[revPBE] monoclinic disodium carbonate, +3% uniaxial strain along [001]: theoretical minimum direct band gap = 4.284 eV
[rev-vdW-DF2] ScGe2SbTe5 [No. 156]: theoretical minimum direct band gap = 0.385 eV
[HSE] InGa7PAs7 [Cm], +3% biaxial strain in the (001) plane (remark: doubtful: the step to a band edge, which was taken from another method's bands, may not hold here): theoretical minimum direct band gap = 0.283 eV
[HSE] HfSnO4 [No. 65], +1% biaxial strain in the (001) plane, other dimensions held: theoretical minimum direct band gap = 3.936 eV
[GGA-PBE] AlInGa2O6 [P-3m1], +0.75% biaxial strain in the (10-10) plane: theoretical minimum direct band gap = 2.005 eV
[GGA-PBE] GaAlBN3 [P3m1]: theoretical minimum direct band gap = 3.215 eV
[GGA-PBEsol] caesium tetrabromozincate [No. 62], +0.5% uniaxial strain along [010]: theoretical minimum direct band gap = 3.971 eV
[HSE] Cu3TaAs2I2 [No. 35], +1.5% biaxial strain in the (010) plane: theoretical minimum direct band gap = 1.595 eV
[GGA-PBEsol] wurtzite aluminium nitride [No. 186]: theoretical minimum direct band gap = 4.097 eV [experimental value: band gap = 6.2 eV (adamantine, 300 K)]
[GGA-PBEsol] rock-salt zinc monoxide: theoretical minimum direct band gap = 1.881 eV [experimental value: ZnO (P63mc): band gap = 3.37 eV (300 K)]
[HSE] Al2BAs3 [No. 156]: theoretical minimum direct band gap = 1.016 eV
[HSE06@PBE] Ga2AlP2As [No. 156], -3.6% biaxial strain in the (0001) plane, other dimensions held: theoretical minimum direct band gap = 2.467 eV
[HSE06@PBE] WMoSe4 [No. 187]: theoretical minimum direct band gap = 1.966 eV [experimental value: WMoSe4 (alloy, P63/mmc): smallest direct gap = 1.56 eV (optical absorption at room temperature)]
[r²SCAN] YLuO3 [No. 156]: theoretical minimum direct band gap = 4.895 eV
[r²SCAN+D4] AlB3N4 [No. 44]: theoretical minimum direct band gap = 3.344 eV
[HSE03] Cd2SnMgO4 [No. 99]: theoretical minimum direct band gap = 1.492 eV